Mg$_5$Zn$_2$O$_7$ [I4/mmm, No. 139] by DFT (PBE) → volume 10 Å³ per atom
cubic perovskite SrRuO$_3$, at p = 6 GPa by DFT (PBEsol) (remark: not the ground state; doubtful) → volume 12 Å³ per atom [lab value: SrRuO3 (Pnma) at ambient pressure: volume = 12.08 Å³/atom (diffraction)]
GeIn2Te4 [R3m] by rev-vdW-DF2 → volume 30 Å³ per atom
cubic perovskite CaZrO$_3$, at p = 1.5 GPa by PET-MAD-S 1.6 (machine-learned potential) → volume 14 Å³ per atom [lab value: CaZrO3 (Pm-3m) at ambient pressure: volume = 12.99 Å³/atom (diffraction)]
SiSn [P6$_3$mc, No. 186], at p = 8 GPa by DFT (PBEsol) → volume 24 Å³ per atom
GaAlN2 [P3m1], -3% biaxial strain in the (0001) plane by PET-OMAD-S (machine-learned potential) → volume 10 Å³ per atom
MgPbZnS$_3$ [Imm2, No. 44], at p = 4 GPa by MACE-MPA-0+D3(BJ) (machine-learned potential) → volume 19 Å³ per atom
WC-type MoP, at p = 2.5 GPa by DFT (PBE) → volume 14 Å³ per atom [lab value: MoP (P-6m2) at ambient pressure: volume = 14.35 Å³/atom (diffraction)]
Sb$_2$GaP$_3$ [P3m1, No. 156] by DFT (PBEsol) (remark: doubtful: it relaxed to a cell whose proportions differ from the given one's by over 8%) → volume 27 Å³ per atom
zinc-blende GaAs [F-43m] by DFT (PBEsol) → volume 23 Å³ per atom [lab value: volume = 22.59 Å³/atom (diffraction)]
SiWO5 [Pmma] by DFT (PBEsol) → volume 11 Å³ per atom
Pd$_2$SnGe [Pmn2$_1$, No. 31], ε_[100] = -1%, uniaxial by PET-OMat-S (machine-learned potential) → volume 18 Å³ per atom
Ge$_3$Si$_3$N$_8$ [P31c, No. 159], +3% biaxial strain parallel to (0001) by MACE-MPA-0 (machine-learned potential) → volume 12 Å³ per atom
SrCaZrTiO6 [I-4] by DFT (LDA) → volume 12 Å³ per atom
B1 AlAs, +3% biaxial strain parallel to (001) by GFN1-xTB (tight binding) → volume 17 Å³ per atom [lab value: unstrained AlAs (F-43m): volume = 22.67 Å³/atom (diffraction)]
MgIn$_2$Si$_2$ [P4mm, No. 99] by PET-OMat-S (machine-learned potential) → volume 26 Å³ per atom
Nd$_2$NiB$_{10}$ [Pbam, No. 55] by DFT (PBE) → volume 10 Å³ per atom [lab value: volume = 10.14 Å³/atom (diffraction)]
ZrW$_3$Si$_4$ [Cmc2$_1$, No. 36] by MACE-MPA-0 (machine-learned potential) → volume 15 Å³ per atom
B3 AlP by GFN1-xTB (tight binding) → volume 22 Å³ per atom
RuO$_2$ [Fm$\bar{3}$m, No. 225] by GFN1-xTB (tight binding) → volume 10 Å³ per atom [lab value: RuO2 (P42/mnm): volume = 10.45 Å³/atom (diffraction)]
Ca$_2$ScNbO$_6$ [P4/mmm, No. 123] by PET-OMAD-S (machine-learned potential) → volume 13 Å³ per atom
LuV10Mn2 [Cmcm] by DFT (PBE) → volume 14 Å³ per atom
forsterite (Mg$_2$SiO$_4$), at p = 7.5 GPa by rigid-ion Morse (force field) → volume 10 Å³ per atom [lab value: Mg2SiO4 (Pnma) at ambient pressure: volume = 10.37 Å³/atom (diffraction)]
Sc$_5$AlN$_6$ [R32, No. 155] by DFT (r2SCAN) → volume 13 Å³ per atom